According to GLLB-SC, tetragonal H8Si [I-4m2, no. 119] (1 GPa) has a hole effective mass (harmonic mean over directions) of 2.802 m0.

According to PBEsol, BaGa4O7 [Pmn21] (+1% biaxial strain in the (001) plane, other dimensions held) (remark: doubtful) has a hole effective mass (harmonic mean over directions) of 1.510 m0.

According to r2SCAN, orthorhombic Br3Cl4Cs4ISr2 [Amm2, no. 38] (remark: doubtful) has a hole effective mass (harmonic mean over directions) of 2.264 m0.

At the rVV10 level, triclinic C4H20B4Cl2N2O6 [P-1, no. 2] (3 GPa) (remark: doubtful) shows a hole effective mass (harmonic mean over directions) of 5.253 m0.

According to LDA, orthorhombic C2H6Cl5TaTe [Cmc2_1, no. 36] (2 GPa) has a hole effective mass (harmonic mean over directions) of 1.332 m0.

According to HLE16, monoclinic indium aluminum arsenide InAl2As3 [Cc, no. 9] has a hole effective mass (harmonic mean over directions) of 0.230 m0 and a median optical transition energy of 4.592 eV.

According to HSE06, cubic cesium manganese tribromide [Pm-3m, no. 221] (with the lattice vectors of CsMnCl3) has a hole effective mass (harmonic mean over directions) of 0.695 m0 and a maximum local spin moment of 4.459 μB. Measurements on unstrained CsMnBr3 (P63/mmc) find an ordered moment of 3.3 μB (for Mn, neutron diffraction).

At the PBEsol level, tetragonal potassium gold phosphide KAu2P [I-42d, no. 122] (biaxially strained by +1.5% in the (001) plane) shows a hole effective mass (harmonic mean over directions) of 0.225 m0, a strain energy per atom of 0.968 meV atom⁻¹ and a ⟨σ∥⟩ (tension positive) of 0.355 GPa.

According to r²SCAN-L, AgTaO3 [C2/m] (at 6 GPa) (remark: doubtful) has a hole effective mass (harmonic mean over directions) of 1.679 m0.

At the GLLB-SC level, Sr2SiGeH12 [R-3m] (+2.4% biaxial strain in the (0001) plane) shows a hole effective mass (harmonic mean over directions) of 1.077 m0.

According to TM, hexagonal CaOTeZn [P6_3mc, no. 186] has a hole effective mass (harmonic mean over directions) of 0.325 m0.

According to WC, cubic LiNbFeSn intermetallic [F-43m, no. 216] has a hole effective mass (harmonic mean over directions) of 0.892 m0.

According to HSE06+D3(BJ), triclinic C2H8ClN5O [P-1, no. 2] (uniaxially strained by -4.5% along [001], zero transverse strain) (remark: doubtful) has a hole effective mass (harmonic mean over directions) of 4.110 m0.

According to r2SCAN, monoclinic barium magnesium mercury oxide Ba2MgHgO4 [P2/m, no. 10] (remark: doubtful) has a hole effective mass (harmonic mean over directions) of 1.403 m0.

At the vdW-DF2 level, triclinic C6H2B2Cl2O4 [P-1, no. 2] (6 GPa) (remark: doubtful) shows a hole effective mass (harmonic mean over directions) of 1.327 m0.

At the HSE06 level, orthorhombic Cu2K2STe [Amm2, no. 38] (with the lattice vectors of Rb2Cu2STe) (remark: doubtful) shows a hole effective mass (harmonic mean over directions) of 0.872 m0.

At the GLLB-SC level, davemaoite (calcium metasilicate) [Pm-3m, no. 221] (remark: doubtful) shows a hole effective mass (harmonic mean over directions) of 1.883 m0.

According to r2SCAN, tetragonal zinc(II) selenide [P4_2/mnm, no. 136] (biaxially strained by -0.75% in the (100) plane) has a hole effective mass (harmonic mean over directions) of 0.371 m0, a strain energy per atom of 0.499 meV atom⁻¹ and a ⟨σ∥⟩ (tension positive) of -0.373 GPa. In the lab, unstrained ZnSe (zincblende, F-43m) shows a hole mass of 0.6 m_e.

At the r2SCAN level, Ag3TaSSe3 [R3m] (+2% biaxial strain in the (11-20) plane, other dimensions held) shows a hole effective mass (harmonic mean over directions) of 0.733 m0, a strain energy per atom of 3.481 meV atom⁻¹ and a ⟨σ∥⟩ (tension positive) of 0.945 GPa.

According to rev-vdW-DF2, monoclinic B3N4Sc [Cm, no. 8] (remark: doubtful: the gap is so narrow that the bands may be inverted) has a hole effective mass (harmonic mean over directions) of 0.477 m0.

At the HSE06 level, monoclinic AuF6P [C2/c, no. 15] (remark: doubtful) shows a hole effective mass (harmonic mean over directions) of 5.848 m0.

According to LDA, Mo4SeTe7 [P3m1] has a hole effective mass (harmonic mean over directions) of 1.639 m0.

According to r2SCAN, triclinic Cu2S2Se2TiZn [P1, no. 1] (remark: doubtful) has a hole effective mass (harmonic mean over directions) of 0.798 m0.

At the r²SCAN+D3(BJ) level, orthorhombic gold aluminum gallium selenide Au2AlGaSe4 [I222, no. 23] shows a hole effective mass (harmonic mean over directions) of 0.288 m0.

According to TASK, PtS2Cl6 [P-1] (remark: doubtful) has a hole effective mass (harmonic mean over directions) of 1.964 m0.

At the r2SCAN level, tetragonal barium hafnium sulfide Ba3Hf2S7 [I4/mmm, no. 139] (+3.6% shear deformation between [110] and [001]) shows a hole effective mass (harmonic mean over directions) of 0.813 m0, a strain energy per atom of 2.891 meV atom⁻¹ and a shear stress component of 0.978 GPa.

According to r2SCAN, BaSrRhH5 [Imm2] (+2.4% uniaxial strain along [100], other dimensions held) has a hole effective mass (harmonic mean over directions) of 1.701 m0, a strain energy per atom of 1.348 meV atom⁻¹ and a uniaxial stress (tension positive) of 1.451 GPa.

At the GLLB-SC level, alpha-AgGaO2 [R-3m] (+2.25% biaxial strain in the (0001) plane, other dimensions held) (remark: doubtful) shows a hole effective mass (harmonic mean over directions) of 1.196 m0.

According to vdW-DF3-opt2, 2H-MoTe2 [P63/mmc] (-0.75% biaxial strain in the (11-20) plane) has a hole effective mass (harmonic mean over directions) of 1.339 m0.

According to PBEsol, monoclinic BiBrCaO2 [C2/m, no. 12] has a hole effective mass (harmonic mean over directions) of 1.683 m0.

According to LDA, orthorhombic Ge2HfO8Si [Pmmm, no. 47] (with the lattice vectors of Ge2TiSiO8) has a hole effective mass (harmonic mean over directions) of 1.631 m0.

At the SCAN+rVV10 level, triclinic C7H9NO2S [P1, no. 1] (3 GPa) (remark: doubtful) shows a hole effective mass (harmonic mean over directions) of 2.354 m0.